{"compound": "In₂GaBSb₄", "space_group": "Pmm2", "system": "cadmium substituting for indium (Cd_In), 1 in 8", "method": "r2SCAN", "lattice parameter a [Å]": 4.241, "unit cell dimension b [Å]": 8.580, "lattice constant c [Å]": 6.309, "average nearest-neighbor distance at the 4-coordinate dopant site [Å]": 2.763, "relative variation of the volume per atom [%]": -0.571}
{"compound": "LaTiP₂O₈", "space_group": "C2", "system": "chlorine substituting for oxygen (Cl_O) (site 4 of 4), 1 in 32", "method": "TM", "calculated max. energy gap near EF [eV]": 2.846, "calculated electronic gap between occupied and empty levels [eV]": 0.021}
{"compound": "Ga₃BP₄", "space_group": "Amm2", "system": "neutral boron self-interstitial (Bᵢ), 32-atom cell, from the pure elements", "method": "PET-OMat-S (machine-learned potential)", "energy of formation [eV]": 1.25}
{"compound": "chalcopyrite silver aluminum ditelluride", "system": "vanadium substituting for silver, 1 in 8", "method": "r2SCAN", "substitutional energy [eV]": 1.05}
{"compound": "ThCr2Si2-type BaRu₂As₂", "experiment": "a = 4.152, c = 12.25 Å (ThCr2Si2-type tetragonal, 300 K, powder XRD)", "method": "r2SCAN", "lattice parameter a [Å]": 4.164, "lattice constant c [Å]": 12.40}
{"compound": "Zr₂Ti₃Ge₄", "space_group": "P2₁/c", "system": "(010) surface, 10.3 Å film", "method": "HSEsol", "workfunction [eV]": 3.32}
{"compound": "barium molybdate(VI)", "space_group": "P2₁/m", "system": "(001) surface, 22.4 Å film", "method": "r2SCAN", "surface energy σ [J/m²]": 0.32}
{"compound": "Mo₉Pt₂Ag", "space_group": "P2/m", "system": "niobium substituting for molybdenum (Nb_Mo) (site 2 of 4), 1 in 18", "method": "PET-OMAD-S (machine-learned potential)", "substitutional energy [eV]": -0.32}
{"compound": "V3Mn2Al2", "space_group": "R-3m", "method": "PBEsol", "enthalpy of formation [eV atom⁻¹]": -0.27}
{"compound": "Cu₂Ga₆AsP₃Te₄", "space_group": "Fmm2", "method": "PBEsol", "enthalpy of formation [eV atom⁻¹]": -0.27}
{"compound": "Ca₂SCl₂", "space_group": "R3̄m", "system": "two-dimensional structure, 3 layers", "method": "r2SCAN+D3(BJ)", "cleaving energy [J/m²]": 0.20}
{"compound": "AgBiSF₂", "space_group": "Cmcm", "system": "(100) surface, 5.7 Å film", "method": "HISS+SOC", "ionization energy [eV]": 7.61}
{"compound": "CaPd₄Ga₆", "space_group": "P6̄m2", "system": "gold substituting for palladium (Au_Pd) (9-fold site), 1 in 12", "method": "HSE06", "N(E) within ~0.4 eV of EF [states/eV per atom]": 0.291}
{"compound": "Pd2Si", "space_group": "Fm-3m", "system": "(110) surface, 12.0 Å film", "method": "PET-OMat-S (machine-learned potential)", "surface energy σ [J/m²]": 1.12}
{"compound": "Cs₂In₂As₂O", "space_group": "C2/m", "system": "(110) surface, 12.1 Å film", "method": "r2SCAN", "E_vac − E_CBM [eV]": 2.17}
{"compound": "bismuth selenide iodide", "space_group": "P2₁/m", "system": "tellurium substituting for iodine (Te_I), 1 in 8", "method": "r2SCAN+D3(BJ)", "lattice parameter a [Å]": 6.714, "unit cell dimension b [Å]": 4.219, "lattice constant c [Å]": 7.474, "average nearest-neighbor distance at the 3-coordinate dopant site [Å]": 3.111, "relative variation of the volume per atom [%]": -2.328}
{"compound": "CdIn2O4", "space_group": "I41/amd", "system": "Gd substituting for In, 1 in 8", "method": "r2SCANh", "calculated max. energy gap near EF [eV]": 2.352, "calculated electronic gap between occupied and empty levels [eV]": 2.352, "net spin magnetisation per cell [Bohr magnetons]": 7, "largest single-site spin moment (m_max) [Bohr magnetons]": 6.923}
{"compound": "Ca₂Mg₃Au₂Ga", "space_group": "Cm", "system": "(010) surface, 4.4 Å film", "method": "SOGGA", "calculated bandgap energy [eV]": 0.00}
{"compound": "Pt₇Ag₅", "space_group": "P2/m", "system": "neutral platinum vacancy defect (Vac_Pt) (next to 7 Ag and 5 Pt), 24-atom cell, Pt-rich", "method": "r2SCAN+SOC", "remark": "doubtful: it includes the strain energy of another functional's geometry", "energy of formation [eV]": 0.86}
{"compound": "2H-WTe2", "space_group": "P63/mmc", "experiment": "WTe2 (Pmn21): band gap 0.07 eV (nanostructure, 1 layer, micro-focus laser ARPES at 30-40 K)", "method": "mBJ", "calculated max. energy gap near EF [eV]": 0.957, "calculated electronic gap between occupied and empty levels [eV]": 0.957}
{"compound": "ScCuSe₂", "space_group": "P3m1", "system": "(112̄0) surface, 15.5 Å film", "method": "MACE-MPA-0 (machine-learned potential)", "surface energy σ [J/m²]": 0.50}
{"compound": "Bi2Se3", "space_group": "C2/m", "experiment": "Bi2Se3 (R-3m): volume 28.38 Å³/atom (diffraction)", "method": "PET-OMat-S+D3(BJ) (machine-learned potential)", "cell volume per atom [A^3/atom]": 28.4}
{"compound": "Cs2UI2Br4", "space_group": "I4/mmm", "method": "HSE06", "remark": "doubtful", "calculated bandgap energy [eV]": 0.00}
{"compound": "CoRh₃As₄S₄", "space_group": "R3", "method": "HSE06", "calculated bandgap energy [eV]": 1.86}